r2SCAN meta-GGA gives Ba2YWO6 (Fm-3m) a volume per atom of 14.8 Å³ per atom.
r2SCAN+rVV10 gives Cs2CdSn (Cmcm) an enthalpy of formation of -0.31 eV atom⁻¹.
r2SCAN meta-GGA gives TiNbSi (P-62m) a net spin moment of 0.00 μ_B/atom.
r2SCAN meta-GGA predicts that TlPbBiF6 (P-3) has a calculated band-gap energy of 3.79 eV.
r2SCAN+U+rVV10 gives VBr3 (vanadium(III) bromide) (C2/m) a ρ_calc of 4.35 g cm⁻³ and a signed distance to the hull of all other phases (positive above) of 7 meV/atom. In experiments on VBr3 (BiI3 type, R-3), the density is 4.2 g/cm³ (298 K, pycnometer).
r2SCAN+U predicts that BaMnO2Cl (Cmcm) has a ρ_calc of 4.17 g cm⁻³.
spin-polarised G0W0 from HSE06 predicts that KCrF3 (potassium chromium trifluoride) (I4/mcm) (start: HSE06) has a separation between the conduction band edge and the lowest unoccupied d level in G₀W₀ starting from HSE06 of 1.10 eV.
DFT (PBE) predicts that AgCl3 (P-42_1m) has a ρ_calc of 2.66 g cm⁻³, a signed distance to the hull of all other phases (positive above) of 70 meV/atom and a cohesive energy of the solid of 1.92 eV atom⁻¹.
r2SCAN+rVV10 gives wurtzite-stannite Cu2HgSiS4 a volume per atom of 19.0 Å³ per atom.
vdW-DF-cx predicts that Ir4SbTe7 (R3) has a ρ_calc of 10.97 g cm⁻³, a signed distance to the hull of all other phases (positive above) of 39 meV/atom and a DOS at EF of 0.71 per eV per atom.
r2SCAN meta-GGA predicts that Ba3TeO6 (barium orthotellurate) (Fm-3m) has a volume per atom of 17.2 Å³ per atom.
HSE06 hybrid DFT gives Al(CO3)F (P-62c) a net spin moment of 0.00 μ_B/atom.
r2SCAN+U gives GaV5O10 (P-1) a calculated band-gap energy of 0.50 eV.
r2SCAN+U predicts that Fe2O3 (C2) has a calculated minimum direct band gap of 2.26 eV. Measurements on Fe2O3 (corundum, R-3c) find a smallest direct gap of 2.58 eV (photoelectrochemical spectral response).
r2SCAN meta-GGA gives MgVO3 (C2/m) a largest local moment of 0.64 μ_B, a magnetization of 0.00 T and a lowest energy among non-FM spin configurations, referenced to FM of -82 meV per magnetic atom.
HSE06 hybrid DFT gives LiPF6 (lithium hexafluorophosphate) (P4_2/mcm) a calculated band-gap energy of 9.79 eV.
r2SCAN+rVV10 predicts that GaSbO3 (R-3) has a ρ_calc of 5.43 g cm⁻³, a signed distance to the hull of all other phases (positive above) of 23 meV/atom and a cohesive energy of the solid of 4.65 eV atom⁻¹.
DFT (PBE) gives NiPd8As (C2/m) an enthalpy of formation of -0.12 eV atom⁻¹.
GW (G0W0 from r2SCAN) gives GeSi2O6 (C2) a calculated band-gap energy of 8.54 eV.
r2SCAN meta-GGA predicts that Ba7Rh2O11 (I4/mmm) has an enthalpy of formation of -2.33 eV atom⁻¹.
HSE06 hybrid DFT predicts that Sc3SbI6 (P-6) has a calculated band-gap energy of 1.13 eV.
r2SCAN meta-GGA gives UNiGa (P-62m) a volume per atom of 17.3 Å³ per atom. As measured, UNiGa (P-62m) has a volume of 17.32 Å³/atom (diffraction).
r2SCAN+rVV10 predicts that TlHgCl3 (Pm-3m) has a ρ_calc of 5.99 g cm⁻³, a signed distance to the hull of all other phases (positive above) of 77 meV/atom and a cohesive energy of the solid of 2.35 eV atom⁻¹.
r2SCAN+U+rVV10 gives Rb2MnCl6 (Fm-3m) a volume per atom of 25.8 Å³ per atom. In the lab, it shows a volume of 26.45 Å³/atom (diffraction).
HSE06, changed by as much as spin-orbit coupling changes PBE's gives KY2CuS4 (Cmcm) (gap: HSE06, wavelength: 589, thickness: 500) a calculated E_gap with SO coupling of 1.94 eV.
r2SCAN+rVV10 predicts that SrHfTe3 (Pnma) has a calculated band-gap energy of 0.00 eV.
HSE06 hybrid DFT gives BiAsPoSe2 (P21/c) a calculated band-gap energy of 1.11 eV.
DFT (PBE) predicts that CsH4IF4 (R3) has a volume per atom of 23.7 Å³ per atom.
r2SCAN+rVV10 predicts that Tl2GeBr6 (Fm-3m) has a calculated band-gap energy of 0.70 eV.
r2SCAN meta-GGA predicts that NaCo3CrS5 (Cm) has a volume per atom of 17.9 Å³ per atom.
r2SCAN meta-GGA gives Nb2C2H (P6_3/mmc) an enthalpy of formation of -0.28 eV atom⁻¹.
DFT (PBEsol) gives Ti2Co (I4/mcm) a volume per atom of 14.3 Å³ per atom. Experimentally, Ti2Co (Fd-3m) has a volume of 12.70 Å³/atom (diffraction).